Computed values

Br2 Po2 Th1(001) (C2/m, no. 12) (thickness t = 6.7 Å) was studied in HSEsol (remark: doubtful: this k-mesh is coarse for a metal), where its electron affinity equals 4.1 eV.

Ag4 Hg2 I4 S1 Se1 (Cm, no. 8) was studied in PET-OMat-S (machine-learned potential), where its shear modulus (Hill average) equals 6.09 GPa, its Young's modulus (Hill average) equals 16.46 GPa, its highest zone-centre vibration of the computed cell equals 306.2 cm⁻¹, its energy of mixing from Ag2HgSI2 and Ag2HgSeI2 in the Cmc21 structure equals 0.360 meV/atom, its Poisson's ratio (Hill average) equals 0.351 and its longitudinal speed of sound in a polycrystal equals 2.114 km/s.

Sb substituting for Mg in Mg2PN3 (Cmc21) (12.5% Sb) was studied in HSE06 hybrid DFT, where its computed widest gap near the Fermi level equals 1.398 eV, its computed gap between filled and empty levels equals 1.398 eV, its net spin moment of the cell equals 1 μB and its largest spin moment on one atom equals 0.173 μB. Experiment gives undoped Mg2PN3 (Cmc21) a band gap of 5.0 eV (powder, diffuse reflectance).

Within DFT-LDA, Al1 In1 S2 (I4/mcm, no. 140) is found to have an energy of formation of -1.0 eV per atom.

Within DFT-LDA, a neutral V_Mo center (next to 6 S) in Mo3 S6 Se2 Ti1 (Pmm2, no. 25) (24-site supercell) (remark: doubtful: the cell, or its vacuum, may be too small for this result) is found to have a density of states within about 0.4 eV of the Fermi level of 0.214 states/eV per atom.

Within r2SCAN meta-GGA, Pt1 Ta1 Zn2(110) (P4mm, no. 99) (thickness t = 4.0 Å) (remark: doubtful) is found to have a density of states within about 0.2 eV of the Fermi level of 0.647 states/eV per atom.

The (110) surface of Ba4MgIn (P4/mmm) (12.0 Å film) was studied in r2SCAN meta-GGA (remark: doubtful), where its density of states within about 0.2 eV of the Fermi level equals 1.093 states/eV per atom.

Within GGA-PBEsol, Br6 Cs2 Np1 (Fm-3m, no. 225) is found to have a largest spin moment on one atom of 3.016 μB.

Within WC, Ir2 Rh3(010) (P21/m, no. 11) (thickness t = 7.6 Å) is found to have a computed band gap of 0.0 eV.

Cu4 La5 Zn1(110) (P4/mmm, no. 123) (thickness t = 5.1 Å) was studied in GGA-PBEsol, where its density of states within about 0.2 eV of the Fermi level equals 1.389 states/eV per atom.

Within HSE06 hybrid DFT, PdNiIn3 (P-3m1) is found to have a density of states within about 0.2 eV of the Fermi level of 0.258 states/eV per atom.

Within DFT-LDA, the (010) surface of Y3Sc2AlN6 (C2/m) (14.7 Å film) is found to have an electron affinity of 3.0 eV.

Within HSE06 hybrid DFT, an In_Mo center (site 1 of 2) in Mo2 S8 Sn1 V1 (P3m1, no. 156) (1 out of 6) is found to have a density of states within about 0.4 eV of the Fermi level of 0.138 states/eV per atom, a spin polarisation near the Fermi level of -6.55 % and a largest spin moment on one atom of 1.203 μB.

1T-TaS2 (P-3m1, no. 164) was studied in optB88-vdW (remark: doubtful: the cell's symmetry or starting geometry may have kept it from a lower structure), where its density of states within about 0.4 eV of the Fermi level equals 0.482 states/eV per atom.

An O_B center in tetragonal Fe2B (12.5% O-doped) was studied in HSEsol (remark: doubtful: the cell isn't fully relaxed), where its density of states within about 0.4 eV of the Fermi level equals 0.294 states/eV per atom, its spin polarisation near the Fermi level equals -32.17 %, its net spin moment of the cell equals 44.44 μB and its largest spin moment on one atom equals 3.089 μB.

Ga substituting for Sn in Sc2Pd2Sn (P4/mbm) (1 in 6) was studied in optPBE-vdW (remark: doubtful: it includes the strain energy of another functional's geometry), where its substitution energy equals 0.3 eV.

Co1 Ru1 Y2(110) (Fm-3m, no. 225) (thickness t = 11.8 Å) was studied in SevenNet-l3i5 (machine-learned potential), where its surface energy equals 1.0 J/m².

Within GGA-PBEsol, GeC (Cmc21) is found to have a hole mass (harmonic mean over directions) of 0.447 m_e.

A nanosheet of I1 La1 Pt1 was studied in MGGAC, where its computed widest gap near the Fermi level equals 1.266 eV and its computed gap between filled and empty levels equals 1.266 eV.

Within BEEF-vdW, a nanosheet of Mo3 S4 Se4 Ta1 (Pm, no. 6) (1 ML) is found to have a density of states within about 0.2 eV of the Fermi level of 0.324 states/eV per atom.

Within DFT-LDA, a Si_Ga center in Cu4 Ga1 Y5 (P4/mmm, no. 123) (1 out of 4) is found to have a density of states within about 0.4 eV of the Fermi level of 0.775 states/eV per atom.

Within HSEsol, Cl6 K1 Mg1 Sb1 (P312, no. 149) is found to have a computed widest gap near the Fermi level of 4.244 eV and a computed gap between filled and empty levels of 4.244 eV.

Within GGA-PBEsol, Ba1 Ca1 P2 Sn1 (Cmc21, no. 36) is found to have a volume of 27 Å³ per atom.

Within HSE06 hybrid DFT, ScNi2Cu4 (I4/mmm) (remark: doubtful: it includes the strain energy of another functional's geometry) is found to have an energy of formation of -0.1 eV per atom.

A Zn_Mg center (site 2 of 3) in Cd3 Mg3 Se2 Te4 (P3m1, no. 156) (1 out of 9) was studied in r2SCAN meta-GGA, where its substitution energy equals 1.1 eV.

P1 Pd1 Sc1(010) (Pnma, no. 62) (thickness t = 7.6 Å) was studied in MVS, where its computed band gap equals 0.5 eV.

Cd substituting for Ge in Mg2GeO4 (Fd-3m) (1 in 8) was studied in PET-OMat-S (machine-learned potential), where its substitution energy equals 6.0 eV.

The (100) surface of Cs2SnCl2I2 (I4/mmm) (13.8 Å film) was studied in HSE06 hybrid DFT, where its computed band gap equals 2.5 eV. When bulk Cs2SnCl2I2 (I4/mmm) is measured, the band gap is 2.62 eV.

Within HSE06 hybrid DFT, a Ba_Nb center in δ′-NbN (1 out of 24) is found to have a substitution energy of 6.8 eV.

Within r2SCAN meta-GGA, Bi1 In9 Sn2 (P4/mmm, no. 123) is found to have a lattice constant a of 4.903 Å and a lattice constant c of 13.56 Å.

A Mg_In center in Ca2 Ga3 In1 Zn4 (P-4m2, no. 115) (1 out of 4) was studied in vdW-DF2 (remark: doubtful: it includes the strain energy of another functional's geometry), where its substitution energy equals -0.6 eV.

A neutral La_Zn center (8-fold site) in Au3 La2 Zn6 (P31m, no. 157) (33-site supercell, all Δμ = 0 relative to the elemental phases) was studied in GGA-PBEsol (remark: doubtful), where its defect formation energy equals 1.0 eV.